Computed values

We ran DFT (r2SCAN) on Ni3ZnGa2 in P4/mmm and found that its EFG tensor eigenvalue Vzz for Zn is 0.51 ×10²¹ V/m², its asymmetry parameter η of the Zn EFG tensor is 0.00, its magnitude of the Zn quadrupole coupling constant is 1.51 MHz, its frequency of the uppermost Zn NQR line is 0.453 MHz, its EFG tensor eigenvalue Vzz for Ga is -0.40 ×10²¹ V/m² and its asymmetry parameter η of the Ga EFG tensor is 0.00.

We ran hybrid DFT (HSE06) on CuIn5Te8 in P-42m and found that its calculated min. direct gap is 1.09 eV, its calculated Eg (with SOC) is 0.86 eV and its calculated lowest direct bandgap including spin-orbit interaction is 0.86 eV. Experimentally, CuIn5Te8 (alloy, I-42m) has a band gap of 0.94 eV (UV-vis absorption).